{"compound": "CsNdHgSe3 (cesium neodymium mercury selenide)", "space_group": "Cmcm, No. 63", "method": "r²SCAN", "lattice thermal conductivity κa at 300 K from r2SCAN BTE calculations [W/(m·K)]": 1.07, "κL along b at 300 K (r2SCAN, phonon BTE) [W/(m·K)]": 0.31, "κph ∥ c (300 K, BTE, r2SCAN) [W/(m·K)]": 0.75, "phonon MFP at 50% of cumulative κL at 300 K from the Boltzmann transport equation with r2SCAN [nm]": 7.8, "Tr(κL)/3 of the isotopically pure material at 300 K (BTE, r2SCAN functional) [W/(m·K)]": 0.72, "proportion of heat-carrying phonon scattering due to four-phonon interactions in an r2SCAN BTE calculation at 300 K [%]": 18.4}
{"compound": "Ga2AlP3", "space_group": "I-4m2", "system": "(101) surface", "method": "r²SCAN", "remark": "may be polar", "surface formation energy [J m-2]": 1.3}
{"compound": "TaCo2B2 (tantalum cobalt boride)", "space_group": "I4/mmm, No. 139", "method": "r²SCAN", "D_calc [g/cm³]": 11.23, "energy above the lowest-energy combination of other phases [meV per atom]": 4, "cohesive energy [eV atom⁻¹]": 6.46, "total density of states (TDOS) at EF [per eV per atom]": 0.49}
{"compound": "SrSb3O6", "space_group": "R-3, No. 148", "system": "pH: 7", "method": "a Pourbaix diagram (r2SCAN, with tabulated energies of ions and oxides)", "ΔG_pbx (pH 7, 1.23 V) [eV atom⁻¹]": 0.69, "dissolved plus gaseous atom fraction on an O- and H-free basis (pH = 7, E = 1.23 V) [%]": 25, "volume of O-bearing solid corrosion products normalized to the volume of material consumed (pH 7, 1.23 V)": 0.9}
{"compound": "SmBi3S6", "space_group": "P21/m", "system": "(102) surface", "method": "r2SCAN+rVV10", "surface formation energy [J m-2]": 0.5}
{"compound": "Cu2BeSiTe4", "space_group": "I-4", "method": "r²SCAN", "G-modulus [GPa]": 33, "modulus of elasticity [GPa]": 83}
{"compound": "chalcopyrite LiInSe2", "space_group": "I-42d", "method": "AMSET without the carriers' screening of phonons (r2SCAN's bands fitted to HSE06's, with spin-orbit coupling)", "AMSET electron drift mobility at T = 600 K [cm²/(V s)]": 44, "AMSET power factor at 600 K and optimal electron doping [μW/(cm K²)]": 3.1, "Seebeck coefficient calculated with AMSET at 600 K and an electron concentration of 10¹⁹ cm⁻³ [μV K⁻¹]": -217, "maximum figure of merit zT under electron doping at 600 K using an assumed lattice thermal conductivity": 0.16, "electron mobility μe at 600 K along the second-highest-mobility axis (AMSET) [cm²/(V s)]": 44, "1/τ_POP (electrons, pure crystal, 600 K) [per ps]": 138.7}
{"compound": "gadolinium oxytelluride (Gd2O2Te)", "space_group": "I4/mmm, No. 139", "method": "HSE06, on the structure from r2SCAN, of the electrons alone, at long wavelengths", "Δn": 0.286, "index of refraction (n)": 2.502}
{"compound": "La5SnTe4 (lanthanum tin telluride)", "space_group": "I4/m, No. 87", "method": "Eliashberg theory (on r2SCAN's linear response, with PBEsol's spin-orbit correction)", "r2SCAN electronic specific heat coefficient γ, including any spin-orbit correction [mJ/(mol K²)]": 16.17, "superconducting transition temperature from anisotropic Eliashberg theory in r2SCAN, including any correction for spin-orbit coupling [K]": 0.0, "electron-phonon coupling constant": 0.29, "superconducting critical temperature Tc from the isotropic Eliashberg equations [K]": 0.0, "λep⟨(ħω)²⟩ in r²SCAN, including any correction for spin–orbit coupling [meV²]": 42, "ω_log (r2SCAN, with any SOC correction) [meV]": 10.9}
{"compound": "La2SnTe (lanthanum tin telluride)", "space_group": "R-3m, No. 166", "method": "r²SCAN", "magnetic moment [μB/atom]": 0.0}
{"compound": "SrYScTe4 (strontium yttrium scandium telluride)", "space_group": "P2/m, No. 10", "method": "HSE", "theoretical smallest direct gap [eV]": 1.08, "theoretical Eg^SOC [eV]": 0.79}
{"compound": "ilmenite sodium metaantimonate", "method": "HSE06+D3", "V/N [Å³/atom]": 12, "experiment": "volume = 12.92 Å³/atom (diffraction)"}
{"compound": "Fe-Co compound Fe3Co", "space_group": "P4/mmm, No. 123", "method": "G0W0 from PBEsol", "electron lifetime at 2 eV (G0W0 on PBEsol) [fs]": 4.4, "PBEsol+G₀W₀ inelastic mean free path (IMFP) of 2 eV electrons [nm]": 1.3, "PBEsol+G₀W₀ inelastic mean free path (IMFP) of 5 eV electrons [nm]": 1.2, "G0W0/PBEsol hot-hole lifetime at 2 eV [fs]": 4.3, "hole λ_inel (2 eV, G₀W₀ on PBEsol) [nm]": 0.9, "IMFP of majority-spin electrons relative to minority-spin electrons at 2 eV (single-shot GW, PBEsol orbitals)": 18.7}
{"compound": "cadmium diphosphate (Cd2P2O7)", "space_group": "P-1, No. 2", "method": "r2SCAN+rVV10", "bulk elastic modulus [GPa]": 75}
{"compound": "Bi2NiO6 (bismuth nickel oxide)", "space_group": "P42/mnm, No. 136", "method": "HSE", "remark": "with a line 99% as strong at 569 cm⁻¹", "HSE06 frequency of the most intense IR mode [1/cm]": 419}
{"compound": "Y2ZrO5 (yttrium zirconium oxide)", "space_group": "Pnma, No. 62", "method": "r²SCAN", "V/N [Å³/atom]": 12}
{"compound": "niobium hemicarbide (Nb2C)", "space_group": "P-3m1, No. 164", "method": "r2SCAN+D4", "D_calc [g/cm³]": 7.79, "energy above the lowest-energy combination of other phases [meV per atom]": 12, "total density of states (TDOS) at EF [per eV per atom]": 0.28, "experiment": "density = 7.85 g/cm³ (Mo2C type, x-ray)"}
{"compound": "Ge2SeS2", "space_group": "Cc, No. 9", "system": "gap: HSE06, wavelength: 589, thickness: 500", "method": "r2SCAN+rVV10 with independent particles and HSE06's gap, where absorption reaches 1 per μm", "remark": "by direct transitions alone, 0.33 eV above the indirect gap", "absorption onset (α = 1 μm⁻¹) [eV]": 2.52}
{"compound": "Ga2GeO5", "space_group": "I41/amd, No. 141", "method": "r²SCAN", "D_calc [g/cm³]": 5.23, "energy above the lowest-energy combination of other phases [meV per atom]": 73, "cohesive energy [eV atom⁻¹]": 4.84, "experiment": "Ga2GeO5 (Pnnm): density = 4.98 g/cm³"}
{"compound": "Ba3Sc4O9 (barium scandium oxide)", "space_group": "R-3m, No. 166", "method": "r²SCAN", "D_calc [g/cm³]": 5.30, "energy above the lowest-energy combination of other phases [meV per atom]": -14, "cohesive energy [eV atom⁻¹]": 6.51}
{"compound": "NiCr2S4", "space_group": "C2/m", "method": "r²SCAN", "D_calc [g/cm³]": 4.28, "energy above the lowest-energy combination of other phases [meV per atom]": 11}
{"compound": "BiSbTe3", "space_group": "P21/m", "system": "temperature: 600, bands: hse06, carriers: electrons, doping: 19", "method": "r2SCAN's bands fitted to HSE06's (with spin-orbit coupling)", "band-gap energy of the bands employed, from HSE06 with spin-orbit coupling (SOC) [eV]": 0.14}
{"compound": "Bi2TeS2", "space_group": "R3m, No. 160", "method": "HSE06+D3", "V/N [Å³/atom]": 27}
{"compound": "ScTa3O9 (scandium tantalum oxide)", "space_group": "P21/m, No. 11", "method": "r²SCAN", "G-modulus [GPa]": 71, "modulus of elasticity [GPa]": 184}